formula  space group  method  remark  result  experimental value
zinc-blende SiGe  F-43m  GFN1-xTB (tight binding)  -  Voigt–Reuss–Hill shear modulus 39.08 GPa; E_Hill 100.1 GPa; elastic stiffness c11 114.3 GPa; elastic stiffness c12 57.34 GPa; elastic stiffness c44 48.29 GPa; Voigt-Reuss-Hill Poisson ratio ν_VRH 0.281  -
tetragonal Cs2FI  P4/mbm, no. 127  PET-MAD-S 1.6 (machine-learned potential)  -  Voigt–Reuss–Hill shear modulus 6.35 GPa; E_Hill 16.23 GPa; elastic stiffness c11 19.51 GPa; elastic stiffness c12 7.71 GPa; elastic stiffness c13 5.76 GPa; elastic stiffness c33 34.69 GPa  -
rock-salt PbTe  -  rev-vdW-DF2  -  Voigt–Reuss–Hill shear modulus 25.19 GPa; E_Hill 62.87 GPa; elastic stiffness c11 116.3 GPa; elastic stiffness c12 4.25 GPa; elastic stiffness c44 13.77 GPa; Voigt-Reuss-Hill Poisson ratio ν_VRH 0.248  shear modulus = 23.1 GPa, Young's modulus = 56 GPa (cubic, polycrystal, 293 K, isotropic average from single-crystal data), C11 = 107.2 GPa (altaite, 298 K), C12 = 7.68 GPa (rock salt, single crystal), C44 = 13.43 GPa (rock salt, 300 K), Poisson's ratio = 0.26
rhombohedral ordered Ga0.2Al0.8N  R3m, no. 160  SevenNet-0+D3(BJ) (machine-learned potential)  -  Voigt–Reuss–Hill shear modulus 97.74 GPa; E_Hill 252.9 GPa; elastic stiffness c11 373.6 GPa; elastic stiffness c12 137.5 GPa; elastic stiffness c13 101.9 GPa; elastic stiffness c33 408.1 GPa  -
monoclinic LiScTe4  P21/c, no. 14  PET-OMAD-S (machine-learned potential)  -  Voigt–Reuss–Hill shear modulus 16.67 GPa; E_Hill 42.77 GPa; Voigt-Reuss-Hill Poisson ratio ν_VRH 0.283; polycrystalline P-wave velocity 3.145 km s⁻¹; aggregate shear-wave velocity VS 1.730 km s⁻¹; ΘD (elastic) 189.2 K  -
tetragonal ordered Zn0.5Cd0.5O  P-4m2, no. 115  DFT-PBEsol  doubtful  Voigt–Reuss–Hill shear modulus 24.13 GPa; E_Hill 67.96 GPa; Voigt-Reuss-Hill Poisson ratio ν_VRH 0.408; polycrystalline P-wave velocity 4.979 km s⁻¹; aggregate shear-wave velocity VS 1.962 km s⁻¹; ΘD (elastic) 275.4 K  -
monoclinic ordered In0.5Ga0.5Sb  C2, no. 5  PET-MAD-S 1.6+D3(BJ) (machine-learned potential)  -  Voigt–Reuss–Hill shear modulus 24.61 GPa; E_Hill 62.72 GPa; Voigt-Reuss-Hill Poisson ratio ν_VRH 0.275; Vickers hardness HV from an empirical formula 3.716 GPa  -
orthorhombic ordered Mg0.25Zn0.75F2  Immm, no. 71  SevenNet-l3i5+D3(BJ) (machine-learned potential)  -  Voigt–Reuss–Hill shear modulus 35.78 GPa; E_Hill 96.07 GPa; Γ-point frequency of the computational cell's topmost phonon branch 499.8 cm^-1; mixing energy relative to MgF2 and ZnF2 in the P42/mnm structure 3.371 meV/atom; Voigt-Reuss-Hill Poisson ratio ν_VRH 0.343; polycrystalline P-wave velocity 5.840 km s⁻¹  -
rhombohedral BiSbSe3  R3m, no. 160  PBE+D3(BJ)  -  Voigt–Reuss–Hill shear modulus 28.02 GPa; E_Hill 69.90 GPa; elastic stiffness c11 95.60 GPa; elastic stiffness c12 25.47 GPa; elastic stiffness c13 31.67 GPa; elastic stiffness c33 56.30 GPa  -
monoclinic HgZn3S2Te2  Cm, no. 8  MACE-MPA-0+D3(BJ) (machine-learned potential)  -  Voigt–Reuss–Hill shear modulus 15.16 GPa; E_Hill 41.23 GPa; Voigt-Reuss-Hill Poisson ratio ν_VRH 0.360  -
orthorhombic TaNbAsP  Imm2, no. 44  PET-OMat-S (machine-learned potential)  -  Voigt–Reuss–Hill shear modulus 100.9 GPa; E_Hill 255.2 GPa  -
HfZr3O8  P1  SevenNet-0 (machine-learned potential)  -  Voigt–Reuss–Hill shear modulus 80.56 GPa; E_Hill 207.6 GPa; Γ-point frequency of the computational cell's topmost phonon branch 694.2 cm^-1; mixing energy relative to HfO2 and ZrO2 in the P21/c structure -0.414 meV/atom; Voigt-Reuss-Hill Poisson ratio ν_VRH 0.288; polycrystalline P-wave velocity 6.379 km s⁻¹  -
cubic CsSbO3  Pm-3m, no. 221  MACE-MPA-0 (machine-learned potential)  -  Voigt–Reuss–Hill shear modulus 71.45 GPa; E_Hill 170.8 GPa; elastic stiffness c11 174.2 GPa; elastic stiffness c12 52.93 GPa; elastic stiffness c44 79.74 GPa; Voigt-Reuss-Hill Poisson ratio ν_VRH 0.195  -
tetragonal Al2PN  P-4m2, no. 115  DFT-PBE  -  Voigt–Reuss–Hill shear modulus 61.56 GPa; E_Hill 156.1 GPa; Voigt-Reuss-Hill Poisson ratio ν_VRH 0.268; polycrystalline P-wave velocity 8.496 km s⁻¹; aggregate shear-wave velocity VS 4.783 km s⁻¹; ΘD (elastic) 638.7 K  -
monoclinic Y2ScInAl8N12  Cm, no. 8  PET-OMAD-S (machine-learned potential)  -  Voigt–Reuss–Hill shear modulus 79.16 GPa; E_Hill 205.7 GPa; Γ-point frequency of the computational cell's topmost phonon branch 765.4 cm^-1; mixing energy relative to YScAl4N6 and YInAl4N6 in the Cm structure -1.221 meV/atom; Voigt-Reuss-Hill Poisson ratio ν_VRH 0.299; polycrystalline P-wave velocity 8.157 km s⁻¹  -
monoclinic SnPtS2Se2  Pm, no. 6  PET-MAD-S 1.6+D3(BJ) (machine-learned potential)  -  Voigt–Reuss–Hill shear modulus 26.26 GPa; E_Hill 65.58 GPa; Voigt-Reuss-Hill Poisson ratio ν_VRH 0.249  -
orthorhombic Rh2CoCu3Ni2  Fmm2, no. 42  PET-OMat-S (machine-learned potential)  -  Voigt–Reuss–Hill shear modulus 61.90 GPa; E_Hill 165.2 GPa; Γ-point frequency of the computational cell's topmost phonon branch 280.1 cm^-1; mixing energy relative to RhCo2Ni and RhCu2Ni in the Pmm2 structure 37.40 meV/atom  -
cubic HfSc3N4  Pm-3m, no. 221  DFT-PBEsol  -  Voigt–Reuss–Hill shear modulus 183.8 GPa; E_Hill 437.7 GPa; Γ-point frequency of the computational cell's topmost phonon branch 538.0 cm^-1; mixing energy relative to HfN and ScN in the Fm-3m structure -77.02 meV/atom; Voigt-Reuss-Hill Poisson ratio ν_VRH 0.190; polycrystalline P-wave velocity 8.359 km s⁻¹  -
tetragonal Fe2Co6PdPtNi6  I-42m, no. 121  PET-OMat-S (machine-learned potential)  -  Voigt–Reuss–Hill shear modulus 84.61 GPa; E_Hill 218.9 GPa; Γ-point frequency of the computational cell's topmost phonon branch 268.5 cm^-1; mixing energy relative to FeCo3PtNi3 and FeCo3PdNi3 in the P-4m2 structure -1.682 meV/atom; Voigt-Reuss-Hill Poisson ratio ν_VRH 0.293; polycrystalline P-wave velocity 5.366 km s⁻¹  -
monoclinic Ti3IrSi4  Pm, no. 6  SevenNet-l3i5 (machine-learned potential)  -  Voigt–Reuss–Hill shear modulus 59.69 GPa; E_Hill 160.5 GPa; Voigt-Reuss-Hill Poisson ratio ν_VRH 0.345  -
ScCu2N2I  P-6m2  PET-MAD-S 1.6 (machine-learned potential)  -  Voigt–Reuss–Hill shear modulus 35.25 GPa; E_Hill 95.75 GPa; elastic stiffness c11 172.3 GPa; elastic stiffness c12 102.2 GPa; elastic stiffness c13 69.87 GPa; elastic stiffness c33 185.0 GPa  -
tetragonal RuNiSi4  P4/mmm, no. 123  MACE-MPA-0 (machine-learned potential)  doubtful: it relaxed to a cell whose proportions differ from the given one's by over 8%  Voigt–Reuss–Hill shear modulus 27.01 GPa; E_Hill 76.89 GPa; elastic stiffness c11 226.7 GPa; elastic stiffness c12 122.0 GPa; elastic stiffness c13 151.0 GPa; elastic stiffness c33 207.2 GPa  -
cubic Sr2TiNbO6  Fm-3m, no. 225  SevenNet-0 (machine-learned potential)  -  Voigt–Reuss–Hill shear modulus 77.26 GPa; E_Hill 199.8 GPa; Γ-point frequency of the computational cell's topmost phonon branch 696.1 cm^-1; Voigt-Reuss-Hill Poisson ratio ν_VRH 0.293; polycrystalline P-wave velocity 7.076 km s⁻¹; aggregate shear-wave velocity VS 3.828 km s⁻¹  -
monoclinic PbSiGe2  Cm, no. 8  PET-OMAD-S (machine-learned potential)  -  Voigt–Reuss–Hill shear modulus 26.05 GPa; E_Hill 67.36 GPa; Γ-point frequency of the computational cell's topmost phonon branch 365.2 cm^-1  -
monoclinic Mg4ZnCdO6  C2/m, no. 12  SevenNet-0 (machine-learned potential)  -  Voigt–Reuss–Hill shear modulus 69.20 GPa; E_Hill 179.6 GPa; Γ-point frequency of the computational cell's topmost phonon branch 549.1 cm^-1; mixing energy relative to Mg2ZnO3 and Mg2CdO3 in the Immm structure 5.305 meV/atom  -
BiSbTe3  P2/m  PET-OMat-S+D3(BJ) (machine-learned potential)  -  Voigt–Reuss–Hill shear modulus 16.44 GPa; E_Hill 42.82 GPa; Γ-point frequency of the computational cell's topmost phonon branch 153.3 cm^-1; Voigt-Reuss-Hill Poisson ratio ν_VRH 0.302; polycrystalline P-wave velocity 2.842 km s⁻¹; aggregate shear-wave velocity VS 1.513 km s⁻¹  -
Cu2AlBSe4  I-4  PET-OMat-S (machine-learned potential)  -  Voigt–Reuss–Hill shear modulus 36.09 GPa; E_Hill 93.15 GPa; Γ-point frequency of the computational cell's topmost phonon branch 524.3 cm^-1; mixing energy relative to CuBSe2 and CuAlSe2 in the I-42d structure 14.76 meV/atom; Voigt-Reuss-Hill Poisson ratio ν_VRH 0.290; polycrystalline P-wave velocity 4.909 km s⁻¹  -
cubic RbBiO3  Pm-3m, no. 221  MACE-MPA-0 (machine-learned potential)  -  Voigt–Reuss–Hill shear modulus 46.59 GPa; E_Hill 114.7 GPa; elastic stiffness c11 155.0 GPa; elastic stiffness c12 29.01 GPa; elastic stiffness c44 38.02 GPa; Voigt-Reuss-Hill Poisson ratio ν_VRH 0.231  -
Zn5S4Se  R3m  Stillinger-Weber (force field)  -  Voigt–Reuss–Hill shear modulus 27.10 GPa; E_Hill 73.31 GPa; elastic stiffness c11 118.4 GPa; elastic stiffness c12 63.26 GPa; elastic stiffness c13 63.39 GPa; elastic stiffness c33 130.0 GPa  -
tetragonal Ba3SrSn4O12  P-42m, no. 111  rigid-ion Morse (force field)  doubtful  Voigt–Reuss–Hill shear modulus 91.87 GPa; E_Hill 229.9 GPa; Γ-point frequency of the computational cell's topmost phonon branch 833.8 cm^-1; Voigt-Reuss-Hill Poisson ratio ν_VRH 0.251; polycrystalline P-wave velocity 6.301 km s⁻¹; aggregate shear-wave velocity VS 3.631 km s⁻¹  -
rhombohedral Cs12O2Br5Cl3  R32, no. 155  DFT-PBEsol  -  Voigt–Reuss–Hill shear modulus 6.62 GPa; E_Hill 16.61 GPa; Γ-point frequency of the computational cell's topmost phonon branch 217.4 cm^-1; mixing energy relative to Cs6OCl4 and Cs6OBr4 in the R-3c structure 5.404 meV/atom; Voigt-Reuss-Hill Poisson ratio ν_VRH 0.256; polycrystalline P-wave velocity 2.235 km s⁻¹  -
tetragonal LaYP2O8  I-4m2, no. 119  SevenNet-0 (machine-learned potential)  -  Voigt–Reuss–Hill shear modulus 41.61 GPa; E_Hill 111.6 GPa; Γ-point frequency of the computational cell's topmost phonon branch 1021 cm^-1; mixing energy relative to YPO4 and LaPO4 in the I41/amd structure 17.90 meV/atom; Voigt-Reuss-Hill Poisson ratio ν_VRH 0.341; polycrystalline P-wave velocity 6.277 km s⁻¹  -